Q: What does rev-vdW-DF2 give for SnZnSSe (space group R3m)?
A: The bulk modulus is 27 GPa.

Task: estimate the rev-vdW-DF2 result for an ultrathin sheet of PtZnO2 (platinum zinc oxide) (space group P4/nmm) (layer number N = 1).
Answer: cleavage energy 0.49 J/m²

Task: estimate the PW91 result for the (001) surface of galena (PbS) (space group Fm-3m) (17.7 Å film) (remark: doubtful: it includes the strain energy of another functional's geometry).
Answer: surface energy 0.19 J/m²

Q: What does WC give for a neutral O vacancy (next to 2 Al and 1 Ga) in InGaAl2O6 (space group Cm) (30-atom cell, from the pure elements) (remark: doubtful: it includes the strain energy of another functional's geometry)?
A: The formation energy is 4.55 eV.

Measurements on GeSe (Pnma) find an electron affinity of 4.27 eV (ionisation energy less the band gap).
Task: estimate the HSE06@PBE result for a sheet of α-GeSe (space group Pnma) (4 layers).
Answer: electron affinity 3.48 eV

Q: What does r2SCAN meta-GGA give for the Li-Sc compound Li3Sc (space group Pm-3m)?
A: The bulk modulus is 23 GPa.

Task: estimate the PBE+D3(BJ) result for an ultrathin sheet of InGaSSe (space group P3m1) (thickness of 2 layers).
Answer: mean electron effective mass 0.17 electron masses

Task: estimate the PW91 result for the (101) surface of tetragonal TlSe (space group I4/mcm) (10.8 Å film).
Answer: electron affinity 4.20 eV

Task: estimate the PET-OMat-S (machine-learned potential) result for the Pt-Ni-Cd compound Pt2NiCd (space group C2/m).
Answer: lowest optical phonon at the zone centre (negative if imaginary) 86.30 cm⁻¹

Q: What does HSEsol give for the (101) surface of Bi2O2Se (space group I4/mmm) (11.2 Å film)?
A: The theoretical smallest direct gap is 2.171 eV.

Task: estimate the PET-OMat-S (machine-learned potential) result for a substitutional Br impurity at the Te site (3-fold site) in a sheet of GeBi2Te4 (1 in every 16 substituted).
Answer: substitution energy -0.49 eV

Task: estimate the Stillinger-Weber (force field) result for the (100) surface of HgZn4Se4Te (space group Imm2) (8.4 Å film).
Answer: surface energy 0.79 J/m²